Calculated properties

At the HSE03 level, orthorhombic TaFeIrNi [Pmmm, orthorhombic] shows a calculated E_g of 0.00 eV.
According to HISS, orthorhombic Pt₆Ag₂Zn [Fmmm, orthorhombic] (+3.6% biaxial strain in the (001) plane) has a calculated E_g of 0.00 eV.
At the TASK level, trigonal Mo₂SnS₃Se₃ [P3m1, trigonal] shows a DOS within ~0.2 eV of E_F of 0.237 states/eV per atom.
According to MACE-MPA-0 (machine-learned potential), Pd9Ni2Te [P4/mmm] has a mean atomic volume of 15.2 Å^3/atom.
At the MS0 level, trigonal AuSnSb [P3m1, trigonal] shows a mean atomic volume of 24.5 Å^3/atom.
At the r2SCAN+D3(BJ) level, triclinic C₁₄H₁₂N₂S₄ [P1̄, triclinic] shows a mean atomic volume of 10.9 Å^3/atom.
According to MACE-MPA-0 (machine-learned potential), orthorhombic ScPb₂NbO₆ [Amm2, orthorhombic] has a bulk modulus of 93 GPa.
According to PET-OMat-S (machine-learned potential), A15 Zr₃Au (+1.5% biaxial strain in the (111) plane) has a mean atomic volume of 21.5 Å^3/atom. In experiments on unstrained Zr3Au (Pm-3n), the volume is 20.64 Å³/atom (diffraction).
According to PET-OMat-S (machine-learned potential), AgCu4S4 [P-3m1] (remark: without LO-TO splitting) has a highest optical phonon frequency at Γ of 428 1/cm.
According to PBEsol, cubic V₃Ni [Pm3̄n, cubic] (+1.2% biaxial strain in the (001) plane) has a mean atomic volume of 12.5 Å^3/atom.
At the HSE06 level, La2AlTe [R-3m] shows a mean atomic volume of 33.2 Å^3/atom.
At the PBEsol level, tetragonal Cs₃FeSe₄ [I4/mmm, tetragonal] (remark: not the ground state) shows a mean atomic volume of 38.4 Å^3/atom.
At the r2SCAN level, Cr2GaC MAX phase [P63/mmc] shows a lattice parameter a of 2.854 Å, a c lattice constant of 12.40 Å, a density of 7.049 g/cm^3, a ⟨d_NN⟩ of 2.125 Å, a shortest center-to-vertex distance in the Cr coordination polyhedron of 1.960 Å and a distance from chromium to the furthest atom in its first coordination sphere of 1.960 Å. Experiment gives Cr2GaC (P63/mmc) a = 2.88, c = 12.61 Å and a density of 6.81 g/cm³ (theoretical density from lattice parameters).
At the HSE06 level, orthorhombic Al₄GeO₄ [Cmc2₁, orthorhombic] shows a calculated E_g of 3.54 eV.
According to rev-vdW-DF2, monoclinic CuP₂MoSe₆ [C2/m, monoclinic] has a heat of formation of -0.10 eV per atom.
At the HSE06 level, hcp Ti (+4.5% shear strain between [0001] and [11-20]) (remark: doubtful: the average over energy may be far from the value at the Fermi level itself, and can even change the other way) shows a DOS within ~0.2 eV of E_F of 0.544 states/eV per atom.
According to PBEsol, NaCl-type YP has a mean atomic volume of 22.0 Å^3/atom. Measurements on YP (Fm-3m) find a volume of 22.57 Å³/atom (diffraction).
At the r2SCAN level, trigonal KTlZn₂Bi₂ [P3̄m1, trigonal] shows a mean atomic volume of 32.2 Å^3/atom.
According to r2SCAN, monoclinic Au₃Cu₄In₂ [C2/m, monoclinic] has a mean atomic volume of 15.7 Å^3/atom.
According to PBEsol, tetragonal GaVO₄ [I4₁/a, tetragonal] has a bulk modulus of 48 GPa.
According to r2SCAN, orthorhombic SrAg₂AlSe₄ [I222, orthorhombic] has a mean atomic volume of 24.7 Å^3/atom.
At the MS-B86bl level, cubic RuIr₃ [Pm3̄m, cubic] (on the lattice of FeIr3) (remark: doubtful) shows a mean magnitude of the group velocity on the Fermi surface of 7.035 10⁵ m/s.
According to TASK, trigonal Hf₄SnS₉Se [P3m1, trigonal] (at 2 GPa) has a hole effective mass (harmonic mean over directions) of 0.362 m₀.
At the r2SCAN level, tetragonal Ag₇Au₂ [I4/mmm, tetragonal] (remark: doubtful) shows a DOS within ~0.2 eV of E_F of 0.223 states/eV per atom.